Calculated properties

We ran r2SCAN meta-GGA on CsTlTi2O5 [Cm] and found that its maximum zone-center phonon frequency without the nonanalytic correction is 867 cm-1, its phonon frequency ω of the strongest Raman-active mode with 120 < ω < 400 cm⁻¹ is 268 cm-1, its Raman efficiency of the most intense line between 120 and 400 cm⁻¹ is 270.4 10⁻⁹ per cm and steradian, its total Raman dS/dΩ (non-LO modes, 120–400 cm⁻¹) is 663.5 10⁻⁹ per cm and steradian and its peak area of the strongest Raman mode in the 120–400 cm⁻¹ region normalized to the area of the entire spectrum is 22 %.
We ran DD-r2SCANH with spin-orbit coupling on LiSrSb [Pnma] and found that its theoretical E$_g$ is 1.32 eV.
We ran r2SCAN meta-GGA on KF [Fm-3m] and found that its mass density is 2.57 g/cm^3, its energy above the lowest-energy combination of other phases is -549 meV/atom and its cohesive energy is 3.79 eV atom⁻¹. In the lab, it shows a density of 2.48 g/cm³ (NaCl type, 293 K) and a cohesive energy of 735 kJ/mol, or 3.81 eV per atom (atomization energy of the solid, per formula unit).
When InGaO$_3$ II (start: r²SCAN) is calculated with GW (G0W0@r2SCAN), the theoretical E$_g$ is 3.64 eV. Experimentally, InGaO3 (β-Ga2O3 type, C2/m) has a band gap of 3.3 eV (approximate).
When MgCu$_2$Al [Fm-3m] is calculated with r2SCAN meta-GGA, the width of the hyperbolic energy window is 0.00 eV, the C*$_{ab}$ is 9, the lightness in CIE L*a*b* colour space is 85, the redness (a*) is -1, the CIELAB b* is -9 and the lowest of the three principal plasma energies is 7.77 eV.
When CaCuAs [P6$_3$/mmc] (temperature: 300) is calculated with r2SCAN meta-GGA, the LTC in the direction of easiest heat flow at 300 K from the phonon Boltzmann equation at the r2SCAN level is 6.28 W/m-K, the minimum principal component of κ$_{ph}$(300 K) from the BTE at the r²SCAN level is 3.16 W/m-K, the lattice thermal conductivity anisotropy ratio κ$_{max}$/κ$_{min}$ at 300 K (BTE, r2SCAN) is 1.99, the direction-averaged phonon thermal conductivity of the isotopically pure crystal at 300 K from the Boltzmann transport equation with r2SCAN is 5.31 W/m-K, the mean fractional phonon linewidth ⟨Γ/ω⟩ at T = 300 K from r²SCAN is 1.5 % and the off-diagonal share of the lattice thermal conductivity at 300 K from r2SCAN Boltzmann transport is 3 %.
We ran r2SCAN+rVV10 on Cs$_4$Te [Pm-3m] and found that its magnetic moment per atom is 0.00 μB per atom.
When HgVO$_3$ [P-1] is calculated with r2SCAN+rVV10, the E$_{form}$ is -1.91 eV atom⁻¹.
When RbTaWO$_6$ [Imma] is calculated with the Bethe-Salpeter equation (on r2SCAN's bands), the lowest singlet exciton binding energy from the Bethe–Salpeter equation is 0.777 eV, the first bright exciton energy above S$_1$ is 274 meV, the offset above S$_1$ of the lowest singlet exciton that is not optically dark is 198 meV, the total oscillator strength of the lowest bright exciton is 0.26 per nm³, the oscillator strength of the first bright exciton along its strongest polarization direction is 0.8 per nm³ and the exciton singlet–triplet splitting is 135.0 meV.
We ran r2SCAN meta-GGA on PbTeO$_3$ [R3m] and found that its electron effective mass m* is 0.39 m₀.
When InTaS2 [P-6m2] (wavelength: 633, thickness: 10) is calculated with r2SCAN meta-GGA, the C*$_{ab}$ is 12, the total solar absorptance of a smooth, flat surface is 57 %, the daylight transmittance at a film thickness of 10 nm is 50 %, the width of the hyperbolic energy window is 0.00 eV and the difference in %R between polarizations (λ = 633 nm) is 12 points.
We ran r2SCAN meta-GGA on BaCd$_2$ [Imma] and found that its E$_{form}$ is -0.38 eV atom⁻¹.
When SrIr$_2$Si$_2$ [I4/mmm] is calculated with linear response in PBEsol, the electron-phonon coupling parameter λ$_{el}$-ph is 0.22.
When HfTiCF$_2$ [P3m1] is calculated with r2SCAN+rVV10, the magnetic moment per atom is 0.00 μB per atom.
When KCdSb [Pnma] is calculated with HSE06+D3, the theoretical E$_g$ is 0.92 eV.
We ran Boltzmann equation in r2SCAN+rVV10 on Ca$_3$HgO$_4$ [C2/m] (temperature: 300) and found that its direction-averaged lattice contribution to the thermal conductivity at 300 K from Boltzmann transport theory at the r2SCAN level is 9.96 W/m-K.
When DyGa$_3$ [Pm-3m] is calculated with r2SCAN meta-GGA, the E$_{form}$ is -0.55 eV atom⁻¹.
We ran r2SCAN+D4 on ThNF [P-3m1] and found that its mass density is 9.10 g/cm^3 and its energy above the lowest-energy combination of other phases is 61 meV/atom.
When LaScCd2In2 [P3m1] is calculated with DFT (PBEsol), the resistivity of a square wire of width 8 nm at 300 K is 61.9 μΩ·cm.
When beta-TeO$_3$ is calculated with r2SCAN+rVV10, the total (electronic + ionic) dielectric constant is 12.6.
When FeTiS [F-43m] is calculated with HSE06 hybrid DFT, the theoretical minimum direct band gap is 2.82 eV and the mass density is 5.91 g/cm^3.
When Sr3PbS4 [Pm-3m] is calculated with r2SCAN meta-GGA, the volume is 27.3 A^3/atom.
When CoO$_2$H [Pnnm] is calculated with r2SCAN+U, the E$_{form}$ is -1.17 eV atom⁻¹.
We ran r2SCAN meta-GGA on CaTeO3 [Pnma] and found that its clamped-ion permittivity ε$_∞$ computed with the r2SCAN functional is 3.77.
We ran r2SCAN+rVV10 with independent particles and HSE06's gap on RuOsGe$_3$ [Pbcn] (gap: HSE06, wavelength: 589, thickness: 500) and found that its spread in the absorption edge across light polarizations is 0.13 eV, its α at λ = 589 nm is 42.38 per μm, its theoretical maximum solar cell efficiency for a film 500 nm thick is 20.8 % and its ion-clamped dielectric constant within the independent-particle approximation (IPA) is 19.58.
When LiBF4 [I41/amd] is calculated with r2SCAN+rVV10, the total (electronic + ionic) dielectric constant is 10.7.
When BiPtTe [P213] is calculated with r2SCAN+rVV10, the volume is 24.9 A^3/atom.
We ran r2SCAN meta-GGA on Ca$_2$ZnN$_2$ [I4/mmm] and found that its volume is 15.9 A^3/atom. Measurements on it find a volume of 16.26 Å³/atom (diffraction).
We ran r2SCAN meta-GGA on orthorhombic SrSnO$_3$ [Pnma] and found that its B$_0$ is 162 GPa.
When BiThTe [Immm] is calculated with r2SCAN+rVV10, the LSPR quality factor −ε′/ε″ (λ = 633 nm) is 0.00 and the R(633 nm) is 36 %.
When Tl2ICl [R-3m] is calculated with DD-r2SCANH with spin-orbit coupling, the theoretical E$_g$ is 2.96 eV.
We ran r2SCAN+rVV10 with independent particles and HSE06's gap, where absorption reaches 1 per μm on AuPO4 [C2/c] and found that its photon energy at which the absorption coefficient reaches 1 μm⁻¹ is 3.79 eV.